Simulation summary

RPBE predicts that Sr(OH)$_2$ (strontium dihydroxide) (Pnma) (remark: it relaxed far from the starting structure) has a heat of formation of -1.73 eV atom⁻¹. When it is measured, the formation enthalpy is -959 kJ/mol (298 K).
vdW-DF-cx gives CuCdSe$_2$O$_6$ (P2$_1$/c) a lattice parameter along the a axis of 7.540 Å, a unit-cell parameter b of 10.417 Å, a length of lattice vector c of 7.170 Å and a lattice angle β of 93.59 degrees.
RPBE gives C15 TaCo2 (Fd-3m) a heat of formation of -0.20 eV atom⁻¹.
BEEF-vdW gives B2 MgY (Pm$\bar{3}$m) a lattice parameter along the a axis of 3.804 Å. In experiments on MgY (Pm-3m), a = 3.796 Å (experiment quoted from Pearson's Handbook).
vdW-DF3-opt2 gives half-Heusler BiPdGd a C$_{33}$ of 131 GPa, a C$_{44}$ of 36.6 GPa and a C$_{66}$ of 36.6 GPa.
HSE06, corrected for spin-orbit coupling predicts that SbAs (antimony arsenide) (R3m) has a heat of formation of 0.01 eV atom⁻¹.
r²SCAN+D4 predicts that full-Heusler SnHfRu$_2$ has a heat of formation of -0.70 eV atom⁻¹.
PET-MAD (a learned potential that was trained on r²SCAN), at its own relaxed structure and not DFT's predicts that cotunnite-type calcium dihydride (Pnma) has a heat of formation of -0.68 eV atom⁻¹. Experimentally, CaH2 (Pnma) has a formation enthalpy of -186 kJ/mol (298 K, standard heat of formation).
LAK predicts that Mo$_3$Ni$_2$O$_8$ (P6$_3$mc) (lattice parameters and atomic positions from r2SCAN+U) has a calculated band-gap energy of 1.55 eV. As measured, Mo3Ni2O8 (P63mc) has a band gap of 1.7 eV (polar hexagonal A2Mo3O8 (kamiokite type), single crystal, optical transmittance).
HSE06+D3 gives Cs2AgBiBr6 (Fm-3m) a C$_{33}$ of 46.8 GPa, a C$_{44}$ of 7.8 GPa and a C$_{66}$ of 7.8 GPa. Experiment gives it a C44 of 10.1 GPa (single crystal, 293 K, Brillouin light scattering).
HSE06 predicts that beryl (Be$_3$Al$_2$Si$_6$O$_{18}$) has an isotropic shear modulus of 78.8 GPa, a Young's modulus (isotropic average) of 207 GPa, a Poisson's ratio (polycrystalline average) of 0.315, a C$_{11}$ of 313 GPa, a C$_{12}$ of 133 GPa and a C$_{13}$ of 124 GPa. In experiments on Be3Al2Si6O18 (P6/mcc), the shear modulus is 79.15 GPa (beryl, single crystal, 298 K, sample of density 2.698 g/cm3, Hill average from single-crystal elastic constants, ultrasonic pulse), the Poisson's ratio is 0.306 (beryl, single crystal, 298 K, sample of density 2.724 g/cm3, Hill average from single-crystal elastic constants, ultrasonic pulse), the C11 is 297.1 GPa (beryl, single crystal, 298 K, sea green beryl), the C12 is 128.9 GPa (hexagonal, single crystal, 298 K) and the C13 is 118.5 GPa (hexagonal, single crystal, 298 K).
PBEsol predicts that α-gadolinium dicarbide has a μ$_{spin}$(Gd) of 6.81 μB.
BLYP predicts that Sn$_4$As$_3$ (R$\bar{3}$m) (remark: without LO-TO splitting) has a top zone-centre optical mode of 158 cm⁻¹. Experiment gives Sn4As3 (R3m) a highest zone-centre phonon of 178 cm⁻¹ (single crystal, polarized Raman).
MS2 predicts that BiCuOSe (bismuth copper selenium oxide) (P4/nmm) has a longitudinal sound velocity of 3.87 km s⁻¹, a transverse sound velocity v$_t$ of 1.98 km s⁻¹ and a θ$_D$ of 255 K. In the lab, it shows a longitudinal speed of sound of 3.29 km/s (polycrystal, 295 K, ultrasonic pulse-echo), a transverse speed of sound of 1900 m/s and a Debye temperature of 243 K (polycrystal, from elastic constants, from ultrasonic speeds of sound).
r²SCAN0 predicts that monoclinic CuF2 (P21/c) has a calculated lowest direct bandgap of 6.48 eV.
LAK gives InSb$_2$Se$_4$Br (C2/m) an atomic volume of 30.6 Å3/atom. In experiments on it, the volume is 27.35 Å³/atom (293 K, diffraction).
BLYP predicts that WB4 (P63/mmc) has an atomic volume of 8.6 Å3/atom.
optB88-vdW gives SiP2O7 (Pa-3) a lattice parameter along the a axis of 7.688 Å. Measurements on SiP2O7 (Pa-3) find a = 7.475 Å (cubic).
rev-vdW-DF2 predicts that SnCdNa$_2$S$_4$ (C2) has a heat of formation of -0.82 eV atom⁻¹.
PBE predicts that TaYbBa$_2$O$_6$ (Fm$\bar{3}$m) has an atomic volume of 15.2 Å3/atom. Experimentally, TaYbBa2O6 (Fm-3m) has a volume of 14.77 Å³/atom (diffraction).
LDA predicts that NaI (Fm-3m) (remark: without LO-TO splitting) has a top zone-centre optical mode of 131 cm⁻¹. In experiments on NaI (Fm-3m), the highest zone-centre phonon is 115 cm⁻¹ (film, far-infrared transmission).
r²SCAN gives rhombohedral caesium germanium chloride an atomic volume of 32.9 Å3/atom.
vdW-DF2 predicts that AlB2-type hafnium diboride (P6/mmm) has an isotropic shear modulus of 212 GPa, a Young's modulus (isotropic average) of 487 GPa, a Poisson's ratio (polycrystalline average) of 0.151, a C$_{11}$ of 543 GPa, a C$_{12}$ of 73.5 GPa and a C$_{13}$ of 119 GPa. In experiments on it, the shear modulus is 223 GPa (ceramic), the Young's modulus is 480 GPa (hexagonal) and the Poisson's ratio is 0.12 (298 K).
vdW-DF-cx gives rhombohedral elemental antimony a longitudinal sound velocity of 3.53 km s⁻¹, a transverse sound velocity v$_t$ of 2.12 km s⁻¹ and a θ$_D$ of 212 K. In the lab, Sb (R-3m) shows a longitudinal speed of sound of 3.4 km/s (solid, probably near melting point), a transverse speed of sound of 1800 m/s (α-As type) and a Debye temperature of 200 K (calorimetric, heat capacity Debye fit).
r²SCAN+D4 predicts that Cs2Sb (Pnma) has a lattice parameter along the a axis of 16.286 Å, a unit-cell parameter b of 6.418 Å and a length of lattice vector c of 11.191 Å. As measured, Cs2Sb (Pnma) has a = 15.985, b = 6.319, c = 10.995 Å (diffraction, on the paper's own axes).
r²SCAN+rVV10 predicts that MgFe$_2$O$_4$ (magnesium ferrite) (Imma) has a heat of formation of -2.12 eV atom⁻¹. As measured, MgFe2O4 (Fd-3m) has a formation enthalpy of -341.4 kcal/mol (298 K).
PBE+D3 gives YbP (ytterbium(III) phosphide) (Fm$\bar{3}$m) an atomic volume of 21.1 Å3/atom. As measured, YbP (Fm-3m) has a volume of 21.39 Å³/atom (diffraction).
r²SCAN gives B1 ytterbium(II) telluride an atomisation energy per atom of 3.98 eV atom⁻¹.
HSE06+D3 predicts that ThCr2Si2-type BaPd2As2 (I4/mmm) has a θ$_D$ of 295 K. Experimentally, BaPd2As2 (ThCr2Si2-type tetragonal, I4/mmm) has a Debye temperature of 144 K (single crystal, calorimetric, specific heat).
r²SCAN gives calcite-type GaBO3 (R-3c) an atomic volume of 8.6 Å3/atom. Experimentally, GaBO3 (R-3c) has a volume of 8.53 Å³/atom (100 K, diffraction).
vdW-DF2 gives VLaI$_5$O$_{16}$ (P2$_1$/c) a heat of formation of -1.10 eV atom⁻¹.
r²SCANh predicts that MnBr$_2$ (manganese dibromide) (P$\bar{3}$m1) has a heat of formation of -1.37 eV atom⁻¹. Experiment gives it a formation enthalpy of -385.8 kJ/mol.